Calculated properties

## Ba3SrO2I4 (space group Cm)
MACE-MPA-0 (machine-learned potential) results
ΔEf: -2.3 eV per atom

## KBiHf2O6 (space group Fm-3m)
DFT (PBE) results
remark: doubtful
me*: 0.26 mₑ

## InGaAl3P5 (space group Imm2)
PET-MAD-S 1.6 (machine-learned potential) results
bulk modulus K: 77 GPa

## CdHg4S5 (space group R3m)
PET-MAD-S 1.6+D3(BJ) (machine-learned potential) results
second-order elastic constant C44: 9.56 GPa

## Se (space group P3121)
DFT-LDA results
remark: doubtful: it includes the strain energy of another functional's geometry
relative total energy (C2/m phase taken as zero): -71.04 meV/atom

## PbSnSe3, sheet, +2.4% uniaxial strain in its plane, at right angles to a shortest lattice vector, other dimensions held
r2SCAN+rVV10 results
remark: doubtful
workfunction: 6.0 eV

## Cs2ClBr (space group P4/mmm), +3.6% biaxial strain in the (001) plane
DFT (PBE) results
calculated electronic band gap: 4.7 eV

## NbAs (space group I41md)
DFT (PBEsol) results
cell volume per atom: 17 Å^3/atom
measured: volume 17.39 Å³/atom (diffraction)